Simulation summary

With r²SCAN, we obtain for orthorhombic Sr2Ba2SbBr5 (space group Immm, No. 71) a formation energy of -2.29 eV per atom.
Calculations on BaPtGe3 (space group Fmm2) with OFR2 yield a volume of 21.2 Å³ per atom. When BaPtGe3 (I4mm) is measured, the volume is 21.31 Å³/atom (293 K, diffraction).
Calculations on hexagonal PbCsCO3F (space group P-6m2, No. 187) ((0001) in-plane biaxial strain of +1%) with LMBJ yield a calculated smallest direct gap of 5.551 eV.
With PBEsol, we obtain for tetragonal Zn3S2Te (space group I-4m2, No. 119) ([001] axis strained uniaxially by -0.5%) an energy relative to the unstrained cell of 0.097 meV/atom and a uniaxial stress, positive in tension of -0.240 GPa.